Calculations on AlSb (space group F-43m) with PBE+D3 yield a computed band-gap energy of 1.2 eV. When it is measured, the band gap is 1.58 eV (indirect).

Calculations on Chevrel-phase Mo6SnS8 (-0.8% uniaxial strain along [0001]) with PBEsol yield a computed band-gap energy of 0.0 eV. Experiment gives unstrained Mo6SnS8 (R-3) a band gap of 0 eV (a metal, no gap).

Calculations on Ga4PAs3 (space group Pmm2) with r2SCAN yield a computed band-gap energy of 0.9 eV. As measured, Ga4PAs3 (alloy, F-43m) has a band gap of 1.72 eV (film, photoluminescence).

Calculations on ScMg (space group Pm-3m) (on the lattice of CeMg) with LDA yield a computed band-gap energy of 0.0 eV.

Calculations on TiGe3O8 (space group C2/m) (+2% biaxial strain in the (010) plane, other dimensions held) with PBE yield a computed band-gap energy of 1.6 eV.

Calculations on B3AlN2P2 (space group P3m1) with RPBE yield a computed band-gap energy of 1.1 eV.

Calculations on In2GaBAs4 (space group I-4) (+1% biaxial strain in the (100) plane) with HSE06@PBE yield a computed band-gap energy of 1.0 eV.

Calculations on Co3Al5 (space group Pm) (+2% biaxial strain in the (001) plane) with PBE yield a computed band-gap energy of 0.0 eV.

With PBEsol, we obtain for WCo2Al (space group Fm-3m) (spins alternating (110) planes) a computed band-gap energy of 0.0 eV.

Calculations on wurtzite silicon carbide with PBE+D3 yield a computed band-gap energy of 2.3 eV. In experiments on it, the band gap is 3.3 eV (2H).

Calculations on Cr3Se4 (space group C2/m) (spins alternating (010) planes) with LDA yield a computed band-gap energy of 0.0 eV.

With HSE06, we obtain for cubic barium zirconate (at 3 GPa) a computed band-gap energy of 4.7 eV. Measurements on BaZrO3 (perovskite, Pm-3m) at ambient pressure find a band gap of 5.0 eV (powder, optical spectroscopy).

With PBE0@PBE, we obtain for MgCdSe2 (space group P3m1) a computed band-gap energy of 2.8 eV.

Calculations on strontium iodide (space group Fm-3m) (+3% biaxial strain in the (001) plane, other dimensions held) with PBE+D3(BJ) yield a computed band-gap energy of 3.0 eV.

With HSEsol, we obtain for tetragonal barium titanate (space group P4mm) (+0.8% biaxial strain in the (100) plane) a computed band-gap energy of 3.2 eV. Experimentally, unstrained BaTiO3 (tetragonal, P4mm) has a band gap of 3.3 eV.

Calculations on zincblende zinc oxide with r2SCANh yield a computed band-gap energy of 2.0 eV. When it is measured, the band gap is 3.27 eV (zinc blende).